formula; space group; method; result; experiment
ilmenite-type MgGeO3; -; HISS; "computed HISS band gap 7.10 eV; computed difference between the lowest direct and fundamental band gaps (E_dir − Eg) in HISS 0.15 eV"; MgGeO3 (Pbca): optical gap 5.68 eV (polycrystal, 295 K, diffuse reflectance)
ZnGe15Si16S48; P1; r2SCAN+D4; magnetization M 0.0 μB per atom; -
La2Pt3Sn5; Cmc21; DFT-r2SCAN; computed band gap 0.0 eV; -
ScSbSe3; R3m; optB86b-vdW; magnetization M 0.0 μB per atom; -